First-principles data

Bi3SbSe2Te4 (Pm, No. 6), +2% equibiaxial strain in (010), other strain components zero; HSE06+D3; calculated direct gap E_g,dir 0.713 eV
Ne (Im-3m); HSE06+D3; calculated direct gap E_g,dir 14.62 eV; vs experiment: Ne (solid, Fm-3m): band gap = 21.4 eV (between occupied and unoccupied single-particle bands)
Nb2TaBa4LiO12 (I4/mmm, No. 139); HSE; calculated direct gap E_g,dir 4.188 eV
Ca2Al2Te5 (P-3m1), -1.6% biaxial strain in the (0001) plane; HSE03; calculated direct gap E_g,dir 1.013 eV
beta-InSe, uniaxial [0001] strain of +1%; HSE06+D3; calculated direct gap E_g,dir 1.343 eV; vs experiment: InSe (P63/mmc): band gap = 1.34 eV (as the energy of the lowest free exciton, at 17 K, by optical absorption, on a single crystal)
C9H5F3MoO3 (P1), at 8 GPa; r2SCAN+D3(BJ)-ATM; calculated direct gap E_g,dir 3.360 eV
hexagonal delafossite CuScO2, +2.4% [1-100]/[11-20] shear strain; GLLB-SC; calculated direct gap E_g,dir 4.695 eV; vs experiment: unstrained CuScO2 (3-layer polytype, R-3m): optical gap = 3.88 eV (powder, UV-vis absorption spectra)
C6H8B2Te4 (P-1, No. 2), pressure: 0.5 GPa; GLLB-SC; calculated direct gap E_g,dir 2.442 eV
ZnPbTe2 (R3m, No. 160), ε_biax = -1% in the (0001) plane; DD-r2SCANH; calculated direct gap E_g,dir 1.524 eV
LuSeO3F (P-1, No. 2); HSE; calculated direct gap E_g,dir 5.618 eV; median optical transition energy E_med 10.98 eV
TlScS2O8 (P-3m1, No. 164); DD-RSH-CAM; calculated direct gap E_g,dir 8.971 eV
CdSbSe2Cl (C2/m, No. 12); HSE; calculated direct gap E_g,dir 1.859 eV; Hill shear modulus 14.11 GPa; VRH-averaged elastic modulus E 35.10 GPa; polycrystalline Poisson's ratio ν (Hill average) 0.244; longitudinal sound speed in the polycrystalline material 2.843 km/s; polycrystalline shear wave velocity 1.655 km/s
InHg2CuS4 (Cm, No. 8), ε_biax = -1.2% in the (100) plane; HSE; calculated direct gap E_g,dir 0.670 eV
SiGe (P3m1); r2SCANh; calculated direct gap E_g,dir 1.447 eV
BeMnTe2 (I-42d); HLE17; calculated direct gap E_g,dir 2.257 eV
C4H6N2O4 (P-1, No. 2), pressure: 3 GPa; PBE0; calculated direct gap E_g,dir 5.467 eV
LaCN2F (Cmcm, No. 63); GGA-PBEsol; calculated direct gap E_g,dir 2.596 eV
Ba4CaO5 (I4/m), on the lattice of Sr4CaO5; HSE; calculated direct gap E_g,dir 3.326 eV
p-chloranil (C6Cl4O2); DD-PBE0; calculated direct gap E_g,dir 3.778 eV
Mo2S2SeTe (P3m1, No. 156), ε_biax = -1% in the (0001) plane; GW (G0W0@PBE); calculated direct gap E_g,dir 1.623 eV
Si4Ge3Sn (Amm2, No. 38); GFN1-xTB (tight binding) (remark: doubtful: the gap is so narrow that the bands may be crossed or inverted); calculated direct gap E_g,dir 0.105 eV
GaScLa2O6 (C2/m, No. 12); GW (G0W0@r2SCAN); calculated direct gap E_g,dir 5.889 eV
Ti4Te3SeH4I4 (R3m, No. 160); optB88-vdW; calculated direct gap E_g,dir 1.264 eV
GaInBaO4 (Imma, No. 74); evGW0@r2SCAN; calculated direct gap E_g,dir 3.404 eV
TaSnO3 (C2, No. 5), ε_biax = -0.8% in the (100) plane; r2SCAN+rVV10 (remark: doubtful: the gap is so narrow that the bands may be crossed or inverted); calculated direct gap E_g,dir 0.228 eV
Al3InN4 (Pm, No. 6); r²SCAN; calculated direct gap E_g,dir 2.618 eV
InAsSSe2 (P3m1); HSE12s; calculated direct gap E_g,dir 1.062 eV
Cu2HgTiS4 (I-42m); r²SCAN; calculated direct gap E_g,dir 0.594 eV
Pb2SeS (P4/mmm, No. 123), ε_biax = -0.75% in the (001) plane; TPSS; calculated direct gap E_g,dir 0.260 eV; vs experiment: unstrained PbS0.5Se0.5 (alloy, Fm-3m): band gap = 0.33 eV (300 K)
BiCsSSe (R3m, No. 160), +1.6% equibiaxial strain in (0001), other strain components zero; DD-r2SCANH; calculated direct gap E_g,dir 2.432 eV
AlZnSbSe (R3m, No. 160), keeping the CdAlSbSe lattice; Hartree-Fock; calculated direct gap E_g,dir 6.263 eV
ZrSc2SrO6 (P4/mmm, No. 123); TPSS; calculated direct gap E_g,dir 1.512 eV